Simulation summary

Formula  Space group  Case  Theory  Mean atomic volume [Å³/atom]  expt.
Co3Pt2Ni3  R-3m  -  EAM (force field)  11.5  -
ErNiAs  F-43m  -  PBEsol+U  17.8  -
Co10CuNi  Cm  -  EAM (force field)  11.2  -
Ba2DyBiO6  Fm-3m  at 2 GPa  PET-OMat-S (machine-learned potential)  16.3  Ba2DyBiO6 (Fm-3m) at ambient pressure: volume 15.81 Å³/atom (diffraction)
In4BAs3Sb2  Cm  -1% biaxial strain in the (001) plane  PBEsol  26.7  -
Hg3STe2  Imm2  -  Stillinger-Weber (force field)  30.5  -
Ca2Pd2GaSn3  Cm  at 0.5 GPa  PBEsol  21.3  -
Ba2LuScAu2Te6  C2/m  -  PBEsol  29.5  -